Simulation summary

Compound, Space group, System, Theory, Remark, Result, observed
hexagonal Gd2O2S, P-3m1, -, r2SCAN meta-GGA, -, largest atomic moment 6.86 μB; magnetisation 0.00 T; lead of parallel spins over the best other order -5 meV per magnetic atom, "ordered moment = 6.78 μB (powder, for Gd, 1.8 K, magnetisation plateau above 12 T)"
monoclinic Zr4N5, C2/m, -, r2SCAN meta-GGA, -, elongation of the equilibrium shape 1.09; flatness of the equilibrium shape 1.033; share of the equilibrium shape on its main form of face 41 %; mean surface energy of the equilibrium shape 1.39 J/m²; formation energy of a 5 nm particle -1.686 eV per atom; sphericity of the equilibrium shape 0.87, -
MgAgAs-type PrNiBi, -, compare: mixture, BEEF-vdW, -, formation energy in BEEF-vdW -0.621 eV per atom; spread of the formation energy over BEEF-vdW's ensemble 0.133 eV per atom; spread of the energy above the mixture of its competing phases 63 meV per atom; share of the ensemble in which it lies below the mixture of its competing phases 55 %, -
monoclinic Ga2Te5, C2/m, (10-1)-oriented surface, r2SCAN+rVV10, -, surface energy 0.22 J/m², -
cubic Cu3ZnN, Pm-3m, -, r2SCAN meta-GGA, -, bulk modulus 141 GPa, -
trigonal Pt2Ga2Al, P-3m1, temperature: 1600, "PET-MAD, by classical dynamics", -, mean linear thermal expansion from 300 K to 1600 K in dynamics under a universal potential 15.2 10⁻⁶/K, -
rhombohedral Ba4HfO6, R-3c, -, r2SCAN meta-GGA, -, bulk modulus 84 GPa, -
orthorhombic NbPd2, Immm, (001)-oriented surface, the study of adsorption in BEEF-vdW (on RPBE's structures), -, spread of the adsorption energy of CO over BEEF-vdW's ensemble 0.15 eV, -
monoclinic Ca8CoMn8Si7O32, Cm, -, r2SCAN+U, -, density 3.55 g/cm³; energy above competing phases 27 meV/atom, -
tetragonal SrMg4Pd2, P42/mnm, -, r2SCAN+rVV10, -, volume 21.6 Å³ per atom, -
monoclinic Zn16Ti5Ge3O32, C2/m, no spin, r2SCANh, -, volume 10.6 Å³ per atom, -
orthorhombic TiVC, Pnma, -, r2SCAN meta-GGA, -, net moment 0.00 μB per atom, -
monoclinic Ba2VO(PO4)2, C2/c, -, r2SCAN+U, -, shear modulus 31 GPa; Young's modulus 79 GPa, -
rhombohedral GeSb3Se6, R3, -, r2SCAN meta-GGA, -, calculated band gap 0.00 eV, -
orthorhombic Sr3Bi5, Fdd2, (021)-oriented surface, r2SCAN meta-GGA, -, surface energy 0.39 J/m², -
hexagonal Ta5Al3C, P63/mcm, -, r2SCAN meta-GGA, -, density 11.95 g/cm³; energy above competing phases 42 meV/atom; cohesive energy 6.87 eV/atom; states at Fermi level 0.30 per eV per atom, -
ZrCu4Si2, P42/mnm, -, r2SCAN meta-GGA, -, density 7.10 g/cm³; energy above competing phases -24 meV/atom; cohesive energy 4.76 eV/atom; states at Fermi level 0.33 per eV per atom, -
Nd2Mn4Ir13, R3m, -, r2SCAN meta-GGA, -, energy of the cheapest swap of two unlike atoms -0.06 eV, -
cubic Rb2NaYCl6, Fm-3m, -, "r2SCAN+U, at the ground state's structure", -, estimated depth of Ce³⁺'s 5d level below the conduction band 1.26 eV, -
wurtzite MgS, P63mc, -, DD-RSH-CAM, -, calculated band gap by DD-RSH-CAM 5.78 eV, -
CaBi2O4, C2/m, -, DD-r2SCANH with spin-orbit coupling, -, excess of the least direct gap over the band gap by DD-r2SCANH 0.21 eV, -
orthorhombic CsBiZnTe3, Cmcm, -, r2SCAN+rVV10, -, volume 36.3 Å³ per atom, -
delafossite CuGaO2, -, -, "HSE06 with spin-orbit coupling where it matters, averaged at 300 K, over all directions", -, mean hole mass in HSE06 2.06 mₑ, -
cubic Ti3TaN4, Pm-3m, -, "r2SCAN, harmonic", -, "lowest optical phonon at Γ (negative if imaginary) by r2SCAN 168 cm⁻¹; highest phonon at Γ without the LO shift by r2SCAN 568 cm⁻¹; lowest phonon among the waves that double the cell (negative if imaginary) by r2SCAN 118 cm⁻¹; most imaginary phonon (negative, or 0 if there is none) by r2SCAN 0 cm⁻¹; top of the phonon spectrum by r2SCAN 651 cm⁻¹; mean phonon frequency by r2SCAN 362 cm⁻¹", -
Rb7Na4AgCe4F24, P1, -, r2SCAN+U, -, density 4.11 g/cm³; energy above competing phases 69 meV/atom, -
rhombohedral Sc16In15AlO48, R3, -, r2SCANh, -, net moment 0.00 μB per atom, -
LiNbO2, P63/mmc, (0001) surface, the study of adsorption in HSE06+D4 (starting from r2SCAN's structures), at this coverage, adsorption energy of OH by HSE06+D4 -0.302 eV, -
monoclinic SnGe2O6, C2/c, (310)-oriented surface, r2SCAN meta-GGA, perhaps lowered by a distortion, surface energy 1.00 J/m², -
tetragonal Hf2SiPTe2, P-4m2, -, r2SCAN+rVV10, -, volume 22.2 Å³ per atom, -
tetragonal FePd7, I4/mmm, (116)-oriented surface, r2SCAN meta-GGA, -, work function 4.91 eV, -
Mg2Ni3Si Laves phase, -, "(01-12)-oriented surface, no spin", r2SCAN meta-GGA, -, surface energy 1.86 J/m², -
Y3PdGe3, Imm2, -, r2SCAN meta-GGA, -, bulk modulus 88 GPa, -